r2SCAN+rVV10 gives CsTlSiSe$_{3}$ [P$\bar{1}$] a formation energy per atom of -0.88 eV per atom.

DFT-r2SCAN gives Hf2Ni4AlSi3 [P-4m2] a formation energy per atom of -0.75 eV per atom.

r2SCAN+rVV10 predicts that PtSn(NH$_{3}$)$_{4}$Cl$_{6}$ [Cmce] has a formation energy per atom of -0.73 eV per atom.

DFT-r2SCAN gives Sr$_{2}$ScAu$_{3}$Sn$_{4}$ [P$\bar{4}$m2] a formation energy per atom of -0.65 eV per atom.

In experiments on PuAl2 (Fd-3m), the formation enthalpy is -141.9 kJ/mol. DFT-r2SCAN predicts that PuAl$_{2}$ [Fd$\bar{3}$m] has a formation energy per atom of -0.48 eV per atom.

r2SCAN+rVV10 gives C$_{2}$H$_{9}$NO$_{6}$P$_{2}$ [P$\bar{1}$] a formation energy per atom of -1.07 eV per atom.

r2SCAN+rVV10 gives Tl$_{2}$ZnSnTe$_{4}$ [I$\bar{4}$2m] a formation energy per atom of -0.37 eV per atom.

DFT-r2SCAN predicts that K2ReH9 [P-62m] has a formation energy per atom of -0.33 eV per atom.

DFT-r2SCAN gives BaCaAu$_{4}$ [P6/mmm] a formation energy per atom of -0.79 eV per atom.

In experiments on CaC2O4 (phase not stated), the formation enthalpy is -1360.6 kJ/mol (single crystal, 298 K). DFT-r2SCAN gives CaC$_{2}$O$_{4}$ [C2/m] a formation energy per atom of -1.96 eV per atom.

DFT-r2SCAN gives Sr$_{3}$Cu$_{2}$TaO$_{9}$ [P$\bar{3}$m1] a formation energy per atom of -2.25 eV per atom.

DFT-r2SCAN gives Ca2RuPdN [P4/mmm] a formation energy per atom of -0.59 eV per atom.

As measured, Bi2WO6 (Pca21) has a formation enthalpy of -1441 kJ/mol (oxide-melt solution calorimetry). DFT-r2SCAN gives Bi2WO6 [Cmc21] a formation energy per atom of -1.84 eV per atom.

r2SCAN+U predicts that Tl2CoF4 [C2/m] has a formation energy per atom of -2.12 eV per atom.

DFT-r2SCAN gives K$_{3}$Nb$_{3}$Si$_{2}$O$_{13}$ [P$\bar{6}$2c] a formation energy per atom of -2.87 eV per atom.

Measurements on NiSe (phase not stated) find a formation enthalpy of -74.9 kJ/mol, or -0.388 eV/atom (298 K). r2SCAN+rVV10 predicts that NiSe [R$\bar{3}$m] has a formation energy per atom of -0.29 eV per atom.

DFT-r2SCAN gives BaLaRh$_{4}$ [F$\bar{4}$3m] a formation energy per atom of -0.44 eV per atom.

DFT-r2SCAN predicts that Sr$_{3}$Ag$_{2}$Ge$_{4}$ [C2/m] has a formation energy per atom of -0.54 eV per atom.

DFT-r2SCAN gives Ca$_{3}$In$_{3}$Ga$_{8}$ [Immm] a formation energy per atom of -0.39 eV per atom.

DFT-r2SCAN predicts that LaMg2InSn [Cmcm] has a formation energy per atom of -0.43 eV per atom.

r2SCAN+rVV10 predicts that Rb$_{3}$CrNp$_{2}$S$_{6}$ [C2/m] has a formation energy per atom of -1.64 eV per atom.

r2SCAN+U predicts that RbCuCrF$_{6}$ [C2] has a formation energy per atom of -2.70 eV per atom.

DFT-r2SCAN predicts that La$_{2}$Ni$_{4}$GeAs$_{3}$ [P$\bar{4}$m2] has a formation energy per atom of -0.89 eV per atom.

DFT-r2SCAN predicts that Ce4CNH2 [P2/m] has a formation energy per atom of -0.76 eV per atom.

DFT-r2SCAN gives Cu4InGe [F-43m] a formation energy per atom of 0.09 eV per atom.

r2SCAN+U predicts that Hg$_{2}$PuF$_{8}$ [I$\bar{4}$] has a formation energy per atom of -2.62 eV per atom.

DFT-r2SCAN gives YPd4Au2 [I4/mmm] a formation energy per atom of -0.50 eV per atom.

r2SCAN+rVV10 predicts that SrAs$_{2}$ [P2$_{1}$/m] has a formation energy per atom of -0.92 eV per atom.

DFT-r2SCAN predicts that TmYAg$_{2}$Se$_{4}$ [Cmm2] has a formation energy per atom of -1.43 eV per atom.

r2SCAN+rVV10 predicts that TlAgScCl$_{5}$ [C2/c] has a formation energy per atom of -1.71 eV per atom.

r2SCAN+rVV10 predicts that La$_{5}$AsSe$_{4}$ [I4/mmm] has a formation energy per atom of -2.21 eV per atom.

DFT-r2SCAN predicts that La12Co5Ga [C2/m] has a formation energy per atom of -0.09 eV per atom.